First-principles data

At the r²SCAN level, trigonal La₃ScO₆ (P3m1, trigonal) shows a calculated band gap of 3.83 eV.

As measured, unstrained HgCl (I4/mmm) has a band gap of 3.5 eV. At the HSE06@PBE level, calomel (mercury(I) chloride) (+2% equibiaxial strain in (100), other strain components zero) shows a calculated band gap of 3.37 eV.

In the lab, WS2 (P63/mmc) shows a band gap of 1.35 eV (indirect, bulk). According to rev-vdW-DF2, 2H-WS2 (P63/mmc) has a calculated band gap of 0.96 eV.

At the HSE06@PBE level, orthorhombic BaPbHfZrO₆ (Pmmm, orthorhombic) shows a calculated band gap of 4.63 eV.

According to GW (G₀W₀@PBE), orthorhombic Ca₃AsSb (Pmm2, orthorhombic) has a calculated band gap of 1.52 eV.

According to GGA-PBE, hexagonal NbCo₆Ge₃Si₃ (P6mm, hexagonal) (sheared by +4.5% between the [0001] and [11̄00] axes) has a calculated band gap of 0.00 eV.

According to DFT-LDA, TaVWN3 (Amm2) (-1.2% uniaxial strain along [001]) has a calculated band gap of 0.00 eV.

At the GGA-PBE level, TiSiO4 (Pmma) (+1.5% biaxial strain in the (001) plane) shows a calculated band gap of 3.31 eV.

According to PBE0@PBE, trigonal Al₃As₂Sb (P3m1, trigonal) has a calculated band gap of 1.72 eV.

Experimentally, YTaO4 (phase not stated) has an optical gap of 5.2 eV (luminescence excitation spectrum). According to HSE06@PBE, tetragonal yttrium tantalate (YTaO₄) (P4̄m2, tetragonal) has a calculated band gap of 4.40 eV.

At the GGA-PBE level, orthorhombic TaNb₂CN₂ (Immm, orthorhombic) (+3% equibiaxial strain in (001), other strain components zero) shows a calculated band gap of 0.00 eV.

At the PBE0@PBE level, tetragonal ZnPbO₂ (P4mm, tetragonal) shows a calculated band gap of 2.63 eV.

In experiments on In0.5Ga1.5O3 (alloy, monoclinic beta-Ga2O3 type (dominant), C2/m), the band gap is 4.55 eV (film). According to GGA-PBEsol, rhombohedral ordered In₀.₅Ga₁.₅O₃ (R3̄, rhombohedral) has a calculated band gap of 2.02 eV.

According to HSE06@PBE, orthorhombic LiAgCl₂ (Pmn2₁, orthorhombic) has a calculated band gap of 3.86 eV.

At the GW (G₀W₀@PBE) level, trigonal Sc₂InN₃ (P3̄m1, trigonal) shows a calculated band gap of 2.04 eV.

At the AM05 level, tetragonal ordered Ba₀.₅Sr₀.₅HfO₃ (P4/mmm, tetragonal) (ε_[001] = -1%, uniaxial) shows a calculated band gap of 3.56 eV.